Calculated properties

Crystal & Symmetry & Method & Remark & Result & measured \\
\hline
CuSiO3 & Pmma & r2SCAN+U & - & maximum local magnetic moment 0.74 Bohr magnetons; saturation magnetisation μ_0M_s 0.00 T; energy change from FM to the most stable non-FM ordering -2 meV per magnetic atom & - \\
CrV5 & Cmmm, #65 & r2SCAN & - & maximum local magnetic moment 1.15 Bohr magnetons; saturation magnetisation μ_0M_s 0.18 T; magnitude of the spin polarisation P at the Fermi energy 3 %; energy change from FM to the most stable non-FM ordering -14 meV per magnetic atom & - \\
TiFeNi6 & P4/mmm & r2SCAN & - & maximum local magnetic moment 3.30 Bohr magnetons; saturation magnetisation μ_0M_s 0.69 T; magnitude of the spin polarisation P at the Fermi energy 69 %; energy change from FM to the most stable non-FM ordering 109 meV per magnetic atom & - \\
V4Ni2O9 & Cc, #9 & r2SCAN+U & - & maximum local magnetic moment 1.64 Bohr magnetons; energy change from FM to the most stable non-FM ordering -34 meV per magnetic atom & - \\
Zr2MnFe3 & P63/mmc & r2SCAN & - & maximum local magnetic moment 3.05 Bohr magnetons; saturation magnetisation μ_0M_s 0.93 T; magnitude of the spin polarisation P at the Fermi energy 3 %; energy change from FM to the most stable non-FM ordering 57 meV per magnetic atom & - \\
CrRh6Zn5 & Cmmm & r2SCAN & - & maximum local magnetic moment 2.57 Bohr magnetons; saturation magnetisation μ_0M_s 0.17 T; magnitude of the spin polarisation P at the Fermi energy 22 %; energy change from FM to the most stable non-FM ordering 9 meV per magnetic atom & - \\
Fe3Y & R-3m, #166 & r2SCAN & - & maximum local magnetic moment 2.69 Bohr magnetons; saturation magnetisation μ_0M_s 1.20 T; magnitude of the spin polarisation P at the Fermi energy 47 %; energy change from FM to the most stable non-FM ordering 92 meV per magnetic atom & ordered moment 1.77 μB (polycrystal, for Fe, 2 K, mean over Fe sites), saturation moment per atom 1.31 μB \\
Ti5Ba2O9 & Pmm2, #25 & r2SCAN+U & - & maximum local magnetic moment 0.68 Bohr magnetons; saturation magnetisation μ_0M_s 0.00 T; energy change from FM to the most stable non-FM ordering -50 meV per magnetic atom & - \\
NiSO4 & Cmcm, #63 & HSE06 & - & maximum local magnetic moment 1.74 Bohr magnetons; saturation magnetisation μ_0M_s 0.00 T; energy change from FM to the most stable non-FM ordering -8 meV per magnetic atom & ordered moment 2.1 μB (orthorhombic, for Ni, 4.2 K) \\
NiCoTi2 & P4/mmm, #123 & r2SCAN & - & maximum local magnetic moment 1.48 Bohr magnetons; saturation magnetisation μ_0M_s 0.00 T; magnitude of the spin polarisation P at the Fermi energy 0.00 %; energy change from FM to the most stable non-FM ordering -22 meV per magnetic atom & - \\
YNiO3 & Pnma & r2SCAN & - & maximum local magnetic moment 1.32 Bohr magnetons; energy change from FM to the most stable non-FM ordering 11 meV per magnetic atom & YNiO3 (phase not stated): ordered moment 1.4 μB (for Ni, Ni2+ site, expanded octahedra, neutron diffraction) \\
Cu3Au-type PtNi3 & - & r2SCAN & - & maximum local magnetic moment 0.90 Bohr magnetons; saturation magnetisation μ_0M_s 0.70 T; magnitude of the spin polarisation P at the Fermi energy 76 %; energy change from FM to the most stable non-FM ordering 82 meV per magnetic atom & saturation moment per atom 0.415 μB (Cu3Au type, 0 K, ordered state) \\
OsCo3Pr2Si4 & P-4m2, #115 & r2SCAN & 4f moments left out; the magnetic order is undecided & maximum local magnetic moment 0.85 Bohr magnetons; saturation magnetisation μ_0M_s 0.00 T; magnitude of the spin polarisation P at the Fermi energy 0.00 %; energy change from FM to the most stable non-FM ordering -4 meV per magnetic atom & - \\
V2HoCaO6 & Pc, #7 & HSE06 & 4f moments left out & maximum local magnetic moment 1.47 Bohr magnetons; saturation magnetisation μ_0M_s 0.00 T; energy change from FM to the most stable non-FM ordering -3 meV per magnetic atom & - \\
Co5Ti4Mg & R-3m, #166 & r2SCAN & - & maximum local magnetic moment 1.34 Bohr magnetons; saturation magnetisation μ_0M_s 0.27 T; magnitude of the spin polarisation P at the Fermi energy 91 %; energy change from FM to the most stable non-FM ordering 57 meV per magnetic atom & - \\
ZrCeF7 & P21, #4 & r2SCAN+rVV10 & the magnetic order is undecided & maximum local magnetic moment 0.93 Bohr magnetons; saturation magnetisation μ_0M_s 0.08 T; energy change from FM to the most stable non-FM ordering 0.0 meV per magnetic atom & - \\
Sc2Co & I4/mcm & r2SCAN & - & maximum local magnetic moment 0.87 Bohr magnetons; saturation magnetisation μ_0M_s 0.00 T; magnitude of the spin polarisation P at the Fermi energy 0.00 % & - \\
Ni3In & Pm-3m & r2SCAN & - & maximum local magnetic moment 0.36 Bohr magnetons; saturation magnetisation μ_0M_s 0.21 T; magnitude of the spin polarisation P at the Fermi energy 65 %; energy change from FM to the most stable non-FM ordering 24.8 meV per magnetic atom & - \\
RuCaO3 & Pnma, #62 & r2SCAN & - & maximum local magnetic moment 1.14 Bohr magnetons; saturation magnetisation μ_0M_s 0.41 T; magnitude of the spin polarisation P at the Fermi energy 100 %; energy change from FM to the most stable non-FM ordering 35 meV per magnetic atom & - \\
MoCs2Cl6 & I4/mmm, #139 & r2SCAN & - & maximum local magnetic moment 1.35 Bohr magnetons; saturation magnetisation μ_0M_s 0.00 T & - \\
GaHo2Si & P21/m, #11 & r2SCAN & 4f moments left out; the magnetic order is undecided & maximum local magnetic moment 0.07 Bohr magnetons; saturation magnetisation μ_0M_s 0.05 T; magnitude of the spin polarisation P at the Fermi energy 9 %; energy change from FM to the most stable non-FM ordering 1 meV per magnetic atom & - \\